Simulation summary

Crystal	Space group	Theory	V/N [Å³ per atom]	experiment
MgTe (magnesium telluride)	Fm-3m, cubic	r2SCAN-L	25.9	MgTe (P63mc): volume 32.42 Å³/atom (diffraction)